Ti2MnCo (Fm-3m, #225), neutral Ti-site vacancy, 32-atom simulation cell, with respect to the elemental phases | r2SCAN+rVV10 (remark: doubtful: it includes the strain energy of another functional's geometry) | formation energy 4.17 eV
polar orthorhombic hafnia (Pca21, #29), neutral H in an interstitial position, 24-site supercell, μ_O at the O-rich limit | r2SCAN meta-GGA | formation energy 3.15 eV
(010) Co3NiCu surface (Imm2, #44), film 3.5 angstroms in thickness | DFT (PBE) | density of states within about 0.2 eV of the Fermi level 1.340 states/eV per atom | spin polarisation near the Fermi level -75.78 % | largest spin moment on one atom 1.841 μB
Cd4S3Te (Pmm2, #25) | Stillinger-Weber (force field) | shear modulus (Hill average) 33.72 GPa | Young's modulus (Hill average) 84.25 GPa | highest zone-centre vibration of the computed cell 370.3 cm⁻¹ | Poisson's ratio (Hill average) 0.249 | longitudinal speed of sound in a polycrystal 4.407 km/s | transverse speed of sound in a polycrystal 2.547 km/s
(110) CsCl-type MgSc surface, film 7.6 angstroms in thickness | RPBE | density of states at the Fermi level 1.360 states/eV per atom
PtPdSi2 (P21/m, #11) | vdW-DF-cx (remark: doubtful: it includes the strain energy of another functional's geometry) | formation energy -0.59 eV per atom
half-Heusler LuNiSb (F-43m, #216) | DFT (PBEsol) | lattice constant a 6.183 Å; vs experimental value: a = 6.226 Å (295 K, powder X-ray diffraction)
(001) MnP-type PdSn surface, film 12.6 angstroms in thickness | DFT (PBEsol) | work function 4.26 eV
Co3Cu (P-6m2, #187) | PET-OMat-S (machine-learned potential) | elastic constant C44 60.36 GPa
Y3Sb2As (Immm, #71) | SevenNet-l3i5 (machine-learned potential) | formation energy -1.26 eV per atom
TiSn2S3Se3, sheet | SevenNet-l3i5 (machine-learned potential) (remark: doubtful: the cell and its end members may not have kept one structure) | energy of mixing from TiSSe and SnSSe as such sheets 2.296 meV/atom
hexagonal cadmium sulphide, As dopant on a S site, 1/24 substitution | MACE-MPA-0 (machine-learned potential) | substitution energy 1.45 eV